Computed values

When Cs2Pt(BrO3)6 (space group R-3) is calculated with HSE, the theoretical direct band gap is 4.22 eV.
We ran r²SCAN on Ac5Pd2O12 (space group C2/m) and found that its volumetric mass density is 8.07 g cm⁻³, its E_hull (compound itself excluded from the hull) is 12 meV/atom, its atomization energy per atom is 5.73 eV atom⁻¹ and its electronic density of states at the Fermi level N(EF) is 0.39 per eV per atom.
When Ti8C7 (space group Fm-3m) is calculated with r²SCAN, the ΔHf is -0.95 eV atom⁻¹.
We ran r2SCAN+rVV10 on CaSnSe2 (space group I41/amd) and found that its G is 31 GPa and its elastic modulus (E) is 78 GPa.
In experiments on CaAl2Si6O16 (phase not stated), the formation enthalpy is -1828 kcal/mol, or -3.171 eV/atom (298 K). We ran r²SCAN on CaAl2Si6O16 (space group P1) and found that its ΔHf is -3.12 eV atom⁻¹.
In the lab, LaLuO3 (Pnma) shows an optical gap of 5.6 eV (at an unstated temperature, on a single crystal). We ran HSE on LaLuO3 (space group Pnma) and found that its theoretical direct band gap is 6.39 eV.
We ran r²SCAN on a (112) slab of CuAl2-type Ta2Ni (without spin polarization) and found that its surface formation energy is 2.91 J/m².
We ran GGA-PBEsol on a (101) slab of HfTi5C4 (space group C2/m) and found that its vacuum work function is 4.44 eV.
When RbAg3Al2 (space group Cmcm) is calculated with BEEF-vdW, the cell volume per atom is 24.4 Å³ per atom.
When Sc4SnTe4 (space group C2/m) is calculated with r2SCAN+rVV10, the bulk modulus is 48 GPa.
When Li5Tl2 (space group R-3m) is calculated with r²SCAN, the magnetization M is 0.00 μB/atom.
We ran r²SCAN on interstitial Cu in Nb3AlC2 (space group P63/mmc) and found that its E_bind (single Cu interstitial) is -0.49 eV, its lattice volume expansion due to a single copper interstitial is 6.7 Å^3 and its change in the cell's net magnetic moment due to a single copper interstitial is 0.00 μ_B.
We ran r²SCAN on Sm2CuGe2O8 (space group Cm) (remark: 4f levels left out) and found that its theoretical band-gap energy is 1.70 eV.
When the (01-12) surface of In2S3 (space group R-3c) (against: CdTe) is calculated with HSE06, as a correction to r2SCAN+rVV10, the ionization energy (HSE06) is 6.75 eV and the E_vac − EC (HSE06) is 5.26 eV.
Experimentally, K6CdTe4 (P63mc) has a band gap of 2.51 eV (powder, optical). We ran HSE on K6CdTe4 (space group P63mc) and found that its theoretical direct band gap is 2.38 eV.
When Pd4PbGeAs2 (space group Pm) is calculated with r2SCAN+rVV10, the G is 28 GPa and the elastic modulus (E) is 78 GPa.